At the r2SCAN level, CrHfB$_{4}$ (Cmmm) shows a volume of 8.9 Å³/atom.
According to r2SCAN+rVV10, Ag6AsCl12 (R-3) has a volume of 23.0 Å³/atom.
According to r2SCAN, InAgCu$_{3}$ (C2/m) has a volume of 14.8 Å³/atom.
According to r2SCAN, Pt8Zn2As (P4/mmm) has a volume of 15.4 Å³/atom.
At the r2SCAN+rVV10 level, InScZnTe$_{3}$ (Cmcm) shows a volume of 28.7 Å³/atom.
According to r2SCAN, Cu$_{2}$TiSc$_{3}$ (P4mm) has a volume of 18.7 Å³/atom.
According to r2SCAN, Zn$_{16}$AgCa$_{2}$ (R3m) has a volume of 16.0 Å³/atom.
According to r2SCAN, GaIn$_{4}$RhSc (P4/mmm) has a volume of 20.9 Å³/atom.
According to r2SCAN, trigonal BaCaCr2O8 (P-3m1) has a volume of 17.3 Å³/atom.
At the r2SCAN level, BiPd$_{3}$Te (P2/m) shows a volume of 21.8 Å³/atom.
At the r2SCAN+rVV10 level, GeTe (P3m1) shows a volume of 30.9 Å³/atom. Experimentally, GeTe (Fm-3m) has a volume of 27.16 Å³/atom (diffraction).
At the r2SCAN level, Ga$_{3}$ZnAu$_{4}$La$_{2}$ (P-4m2) shows a volume of 20.8 Å³/atom.
According to r2SCAN, Lu$_{2}$O$_{2}$Se (P-3m1) has a volume of 16.2 Å³/atom.
At the r2SCAN level, Au$_{6}$Ti$_{2}$Hf (C2/m) shows a volume of 17.6 Å³/atom.
According to r2SCAN+rVV10, BiLa (Fm-3m) has a volume of 36.4 Å³/atom.
According to r2SCAN+rVV10, Nb$_{2}$Rb$_{4}$OS$_{10}$ (Pca2$_{1}$) has a volume of 26.4 Å³/atom.
According to r2SCAN, BiCoMg$_{14}$ (P-6m2) has a volume of 21.9 Å³/atom.
At the r2SCAN level, ZnNi$_{4}$U (F-43m) shows a volume of 13.3 Å³/atom.
At the r2SCAN level, TiMnRh4Zn2 (P4/mmm) shows a volume of 13.7 Å³/atom.
According to r2SCAN+U+rVV10, Rb3Ni2Cl8 (C2) has a volume of 28.6 Å³/atom.
According to r2SCAN, Ni$_{3}$CoSc$_{4}$ (P4/mmm) has a volume of 15.6 Å³/atom.
According to r2SCAN+rVV10, PbSr$_{3}$Se$_{4}$ (Pmmm) has a volume of 30.1 Å³/atom.
According to r2SCAN, Al$_{4}$Au$_{3}$MgLa$_{2}$ (P-4m2) has a volume of 21.3 Å³/atom.
At the r2SCAN+rVV10 level, BiLa$_{2}$Sb$_{4}$ (P-4m2) shows a volume of 32.4 Å³/atom.
At the r2SCAN level, HfPbSr$_{2}$O$_{6}$ (P2$_{1}$/c) shows a volume of 14.1 Å³/atom.
According to r2SCAN, MnRhAu2 (I-4m2) has a volume of 15.8 Å³/atom.
At the r2SCAN+rVV10 level, Sn$_{2}$AgLiBr$_{6}$ (R3) shows a volume of 30.0 Å³/atom.
At the r2SCAN level, W$_{4}$NbSc (F-43m) shows a volume of 17.8 Å³/atom.
At the r2SCAN level, Al$_{3}$CuNi$_{6}$ (P2$_{1}$/m) shows a volume of 11.3 Å³/atom.
At the r2SCAN level, Ca16Mg12Al (Cm) shows a volume of 32.3 Å³/atom.
At the r2SCAN level, Al$_{2}$Rh$_{4}$MnCr (P4/mmm) shows a volume of 13.6 Å³/atom.
According to r2SCAN, La2Ni3RhSn4 (P-4m2) has a volume of 20.7 Å³/atom.